Pt2Te [Fm-3m] was studied in r²SCAN+rVV10, where its ρ equals 14.34 g cm⁻³, its ΔE vs. competing phases equals 410 meV per atom, its E_coh equals 4.75 eV atom⁻¹ and its N(E_F) equals 0.64 per eV per atom.

ilmenite CdTiO3 [R-3] was studied in HSE06+D3, where its calculated smallest direct gap equals 4.85 eV, its calculated energy gap including spin-orbit interaction equals 4.75 eV, its ρ equals 6.02 g cm⁻³ and its ΔE vs. competing phases equals -29 meV per atom. Experimentally, CdTiO3 (R-3) has a density of 5.8 g/cm³ (ilmenite). Experimentally, CdTiO3 (R-3) has a band gap of 4.0 eV (film, 151.04 nm, UV-Vis transmission).

TiSn2O6 [P42/mnm] was studied in G₀W₀@r²SCAN (with r²SCAN's spin-orbit coupling added), where its calculated E_g,dir − E_g (G0W0+SOC) equals 0.00 eV.

Within PBE0, Ba2HfO4 [I4/mmm] is found to have a high-frequency dielectric constant ε_∞ of 3.86, a lowest Γ-point optical vibrational wavenumber of 83 cm-1 and a highest phonon frequency at Γ with the non-analytical term correction of 645 cm-1.

Within r2SCAN meta-GGA, ScInS3 [I41/amd] is found to have a bulk elastic modulus of 58 GPa.

Within HSEsol, SrIn2Se4 [Fddd] is found to have a magnetization M of 0.00 μ_B/atom.

Within DFT (PBEsol), rhombohedral Ni3C (11-26) (non-spin-polarized) is found to have a vacuum work function of 4.94 eV.

Within r2SCAN meta-GGA, Ba6Ni5O15 [R32] is found to have a V/N of 13.9 Å³/atom.